DFT results

## Ga6AlN2P5 (Cm), Sn substituting for Ga (site 3 of 6), 1 in 12
r²SCAN results
lattice constant a: 12.09 Å
lattice constant b: 3.726 Å
lattice constant c: 11.06 Å
mean distance from the doped site to its 4 nearest neighbours: 2.481 Å
change in volume per atom: 2.318 %

## Cs2ReFBr5 (I4mm), (100) surface, 11.2 Å film
PBEsol results
remark: not the ground state
electron affinity: 4.69 eV

## Ca3SiO (Imma), Pt substituting for Ca (11-fold site), 1 in 18
HSE06 results
theoretical widest gap near the Fermi level: 0.570 eV
theoretical gap between filled and empty levels: 0.000 eV
measured: undoped Ca3SiO (Imma): band gap 0.87 eV (powder, diffuse reflectance)

## Cr2CuAgSbS6 (C2)
PBEsol+DMFT results
largest lasting moment of a d shell in the paramagnet: 2.946 μB
largest instantaneous moment of a d shell: 3.194 μB

## ordered W0.875Mo0.125N (P2), neutral V_W (site 4 of 4), 32-atom host supercell, chemical potentials taken from the elemental phases
HSE06 results
remark: doubtful: it includes the strain energy of another functional's geometry
formation energy: -2.91 eV

## AuPd3Sb6Sn2 (R-3), neutral Pd_Sn, 24 atoms/cell
r²SCAN results
density of states within about 0.4 eV of the Fermi level: 0.360 states/eV per atom

## HfS8SnV2 (Pm)
r²SCAN+D3(BJ) results
formation energy: -1.11 eV per atom

## cotunnite-type SnCl2 (Pnma), Au substituting for Sn, 1 in 8
rev-vdW-DF2 results
net spin moment of the cell: 0.999 μB
largest spin moment on one atom: 0.405 μB

## NaS2Tm (R-3m)
HSE06 results
net magnetic moment: 0.50 μB per atom

## AgBiBr2S (Cmcm), Cl_S, on 1 of 6 sublattice sites
PET-OMAD-S (machine-learned potential) results
remark: doubtful: it includes the strain energy of another functional's geometry
substitution energy: 0.10 eV

## Al3Np (Pm-3m), La_Np, on 1 of 8 sublattice sites
PBEsol results
lattice constant a: 4.231 Å
mean distance from the doped site to its 12 nearest neighbours: 3.056 Å
change in volume per atom: 1.842 %

## Mg2PdBi (P4/mmm), (110) surface, 4.6 Å film
r²SCAN+SOC results
surface energy: 0.65 J/m²